Computed values

Formula & Space group & Case & Functional & Remark & Result & experiment \\
\hline
WC2 & #166 & - & r2SCAN & - & ρ 12.57 g/cm³; mean nearest-neighbour (NN) spacing 1.851 Å; a 2.755 Å; cell parameter along the c axis 25.06 Å; avg. NN distance at the C site (3 neighbors) 1.725 Å & - \\
L21 Ni2CuSb & - & - & BEEF-vdW & - & cell volume per atom 13.7 A^3/atom & - \\
NbAuLi & #67 & - & HISS & - & cell volume per atom 17.0 A^3/atom & - \\
MgO & P63/m & - & PBEsol & - & bulk modulus K 96 GPa & MgO (periclase, Fm-3m): bulk modulus 160 GPa (single crystal, 298 K, adiabatic) \\
InAlP2 & #115 & +1.5% biaxial strain in the (100) plane & r2SCAN & without LO-TO splitting & highest-frequency Γ mode without LO–TO splitting 423 1/cm & - \\
WCu5 & #12 & - & PET-OMat-S (machine-learned potential) & - & cell volume per atom 12.7 A^3/atom & - \\
CsKNaSb & #164 & - & PBEsol & - & frequency of the lowest Γ-point optical mode (negative values denote imaginary frequencies) 35.97 1/cm & - \\
MgRhCuIn & #47 & - & r2SCAN & - & cell volume per atom 15.7 A^3/atom & - \\
SrMgCuSi2 & I-4m2 & on the lattice of SrMgAuSi2 & r2SCAN & - & electron-phonon resistivity at 300 K 14.8 micro-ohm cm & - \\
Rh4AlGaSi4 & #12 & - & HSE06 & - & computed bandgap energy 0.00 eV & - \\
Fr2MoOI5 & #107 & -4.5% uniaxial strain along [110] & r²SCANh & not the ground state & net magnetic moment μ 0.11 μB/atom & - \\
ScAlTa2O8 & #65 & - & PBEsol & - & hole effective mass (harmonic mean over directions) 1.957 m_e; Hill-averaged shear modulus GH 107.3 GPa; polycrystalline Young's modulus (Hill) 275.4 GPa; ν_VRH 0.282; polycrystalline P-wave velocity 7.089 km s⁻¹ & - \\
InGa4AlNAs5 & #8 & - & LDA & - & computed bandgap energy 0.00 eV & - \\
SrZrSb & #139 & - & PBEsol & without LO-TO splitting & highest-frequency Γ mode without LO–TO splitting 197 1/cm & - \\
Bi5SbWO12 & #1 & +3% biaxial strain in the (010) plane & r2SCAN & - & (010) out-of-plane strain -1.694 % & - \\
BaMoN2 & P4/nmm & - & r2SCAN & - & ρ 6.598 g/cm³; mean nearest-neighbour (NN) spacing 2.151 Å; a 4.025 Å; cell parameter along the c axis 8.119 Å; avg. NN distance at the Mo site (5 neighbors) 2.069 Å & - \\
Ag2SiSe3 & #44 & - & PBEsol & - & bulk modulus K 55 GPa & - \\
lithium peroxide (LiO) & #136 & +1.6% uniaxial strain along [100], other dimensions held & rSCAN & - & computed minimum direct band gap 4.363 eV & unstrained LiO (P63/mmc): optical gap 3.0 eV (powder, 295 K, UV/Vis diffuse reflectance) \\
MnFe2Si & #225 & +1.6% biaxial strain in the (110) plane & WC & - & DOS within ~0.2 eV of EF 0.986 states/eV per atom; avg. Fermi velocity vF 1.325 10⁵ m/s; degree of spin polarisation around EF 97.68 %; largest on-site spin moment 2.353 μB & - \\
SbGa3Se4TeS & #8 & - & PBEsol & - & cell volume per atom 26.9 A^3/atom & - \\
BaNa2HfSe3S & #8 & - & MACE-MPA-0 (machine-learned potential) & - & Hill-averaged shear modulus GH 10.05 GPa; polycrystalline Young's modulus (Hill) 26.30 GPa; ν_VRH 0.308; polycrystalline P-wave velocity 2.804 km s⁻¹; S-wave velocity of the polycrystalline material 1.476 km s⁻¹; Debye temperature (elastic) 161.1 K & - \\
BaCdIn3 & #119 & +1% uniaxial strain along [100] & r2SCAN & - & cell parameter along the c axis 12.32 Å; ρ 6.670 g/cm³; mean nearest-neighbour (NN) spacing 3.071 Å; smallest first-neighbour distance of barium 3.747 Å; longest Ba bond length in the first coordination shell 3.952 Å; average Poisson strain -0.245 % & - \\
Ba2ScBiO6 & #148 & -2% biaxial strain in the (0001) plane & HSE06 & - & frequency of the lowest Γ-point optical mode (negative values denote imaginary frequencies) -32.77 1/cm & - \\
Ge3TiO8 & #47 & - & r²SCAN+rVV10 & - & cell volume per atom 9.5 A^3/atom & - \\
HfGe & #225 & - & PBEsol & - & λ 0.246; electronic mean free path at T = 300 K 10.35 nm & - \\
Ge9C & #160 & +1.6% uniaxial strain along [0001], other dimensions held & LDA & - & DOS within ~0.2 eV of EF 0.081 states/eV per atom & - \\
Ti2CAs & #160 & - & mBEEF & - & DOS within ~0.2 eV of EF 0.561 states/eV per atom; avg. Fermi velocity vF 4.113 10⁵ m/s & - \\
Sr6S5Se & #12 & +1.5% biaxial strain in the (001) plane & r2SCAN & without LO-TO splitting & highest-frequency Γ mode without LO–TO splitting 234 1/cm & - \\
MgSn5 & #189 & +1.5% uniaxial strain along [0001] & PBEsol & - & a 5.670 Å; cell parameter along the c axis 5.500 Å; ρ 6.700 g/cm³; mean nearest-neighbour (NN) spacing 3.243 Å; longest Sn bond length in the first coordination shell 3.347 Å; average Poisson strain -0.353 % & - \\
Ca2MgVO4 & #65 & - & HSE06 & not the ground state & ρ 3.851 g/cm³; mean nearest-neighbour (NN) spacing 2.257 Å; a 6.447 Å; length of lattice vector b 9.073 Å; cell parameter along the c axis 3.235 Å; average distance from Mg to its 6 nearest neighbors 2.262 Å & - \\
WSn3S6Te2 & #156 & on the lattice of WMo3S6Te2 & HSE06 & - & computed bandgap energy 0.00 eV & - \\
Sc2S3 & Fddd & - & PET-MAD-S 1.6 (machine-learned potential) & - & ΔHf -2.24 eV atom⁻¹ & formation enthalpy -1171.5 kJ/mol (298 K) \\